HfTaSSe3 [Cm] by PBE+D3(BJ) => mean spacing of the layers 6.027 Å
TiSnSSe3 [Cm, no. 8], ultrathin sheet, 3-layer stack by PBE+D3(BJ) (remark: doubtful) => work function 5.67 eV
Sc2InN3 [P-3m1, no. 164], neutral In vacancy, 48 atoms per supercell by r²SCAN (remark: doubtful: the moment doesn't fit the electron count, so bands are partly filled on this k-mesh) => net spin moment of the cell 1.953 μB, largest spin moment on one atom 0.220 μB
CaMgO4 [P2_1/c, no. 14] by PBEsol => calculated band gap 3.42 eV
iron(II) disulfide (FeS2), (001)-oriented slab, thickness ~8 Å, Te replacing the outermost S atoms by PBE => ionization energy 4.11 eV
TaPtS4, ultrathin sheet by WC (remark: doubtful) => density of states within about 0.4 eV of the Fermi level 0.454 states/eV per atom
GeSi2N4 [P2_1/m, no. 11] by PBE => calculated widest gap near the Fermi level 3.742 eV, calculated gap between filled and empty levels 3.742 eV
Li2HOI [Pnma, no. 62], (001)-oriented surface, 13.0 Å thin film by r²SCAN => calculated band gap 4.40 eV
ordered Hf0.4Zr0.6S2 [C2/m, no. 12], ultrathin sheet, 1-layer by r²SCAN+D3(BJ) => energy of formation -1.81 eV/atom
SiSn [F-43m], (110) surface, 6.4 Å film, hydrogen-capped by HSE06@PBE => electron affinity 2.96 eV
ordered GaP0.5As0.5 [P3m1, no. 156], (11-20)-oriented surface, 7.8 Å thin film by HSE06@PBE => electron affinity 3.53 eV
Si4Ge3Sn [P3m1], neutral Si vacancy (next to 4 Si), 32-atom cell, from the pure elements by vdW-DF-cx (remark: doubtful: it includes the strain energy of another functional's geometry) => defect formation energy 3.00 eV
SnGe2SeTe2 [P3m1, no. 156], neutral Ge on the Se site, 24 atoms per supercell by TPSS => calculated widest gap near the Fermi level 0.206 eV, calculated gap between filled and empty levels 0.000 eV
CuPtAl6 [P4/mmm, no. 123] by EAM (force field) => volume 15.2 Å³/atom
cubic perovskite BZO, neutral Zr on the Ba site, 40 atoms per supercell by PBE => mean outward shift of the defect site's first shell of neighbours -0.025 Å, largest shift of a host atom 0.441 Å
D019 MoCo3 [P63/mmc], (10-10) surface, 4.4 Å film by PBE => work function 4.61 eV
hafnium monocarbide (HfC) [P6_3mc, no. 186] by PBE => lattice constant a 3.679 Å, lattice constant c 10.80 Å
wurtzite aluminum arsenide, (10-10)-oriented surface, 17.4 Å thin film by HSE06@PBE => calculated smallest direct gap 2.362 eV; vs experiment: bulk AlAs (zincblende, F-43m): smallest direct gap 3.03 eV (300 K, excitonic gap, photoluminescence)
Ga2InN3 [P2_1/m, no. 11] by PBEsol => volume 12.5 Å³/atom
AgCu2 [P-3m1, no. 164], (11-20)-oriented surface, 6.7 Å thin film by EAM (force field) => surface energy 1.35 J/m2
In4TeSe2S [Pm], sheet, 1 layer by PBE0@PBE => calculated band gap 2.82 eV
wurtzite cadmium sulphide, (10-10)-oriented surface, 10.7 Å thin film by PBE0@PBE => calculated smallest direct gap 3.089 eV; vs experiment: bulk CdS (P63mc): band gap 2.42 eV (bulk)
ordered Mg0.75Zn0.25O [P4/mmm, no. 123], (110)-oriented surface, 8.5 Å thin film by PBEsol => mean distance to the nearest neighbour 2.097 Å, distance between the film's outermost nuclei 6.479 Å, shortest distance between two atoms 2.078 Å
Ca3MgCdO5 [Imm2, no. 44] by MACE-MPA-0 (machine-learned potential) => volume 13.1 Å³/atom
silicon diselenide (SiSe2) [I-42d, no. 122] by PBE => energy of formation -0.42 eV/atom; vs experiment: SiSe2 (phase not stated): formation enthalpy -177.6 kJ/mol (single crystal, 298.15 K, fluorine combustion calorimetry)
corundum-type In2O3 [R-3c], (0001) surface, 7.3 Å film by PBE+D3 (remark: doubtful: it includes the strain energy of another functional's geometry) => surface energy 1.37 J/m2
Ta3N5 [Cmcm] by PBEsol => energy of formation -1.18 eV/atom; vs experiment: formation enthalpy -849.8 kJ/mol (powder, high-temperature oxide melt drop solution calorimetry)
HfTiN2 [Pmmn], (010) surface, 6.6 Å film by r²SCAN+rVV10 => work function 2.37 eV
Ga3Al2P2As3 [R3m, no. 160], (11-20)-oriented surface, 4.0 Å thin film by PBE => electron affinity 3.66 eV
HfWO4 [Cmmm], (010) surface, 3.5 Å film by LDA => density of states within about 0.2 eV of the Fermi level 0.518 states/eV per atom
LiOH [P4/nmm], sheet, 3 layers by PBEsol+D3(BJ) => cleavage energy 0.57 J/m2
IrPtSi2 [P21/m], (010) surface, 5.4 Å film by PW91 => density of states within about 0.2 eV of the Fermi level 0.437 states/eV per atom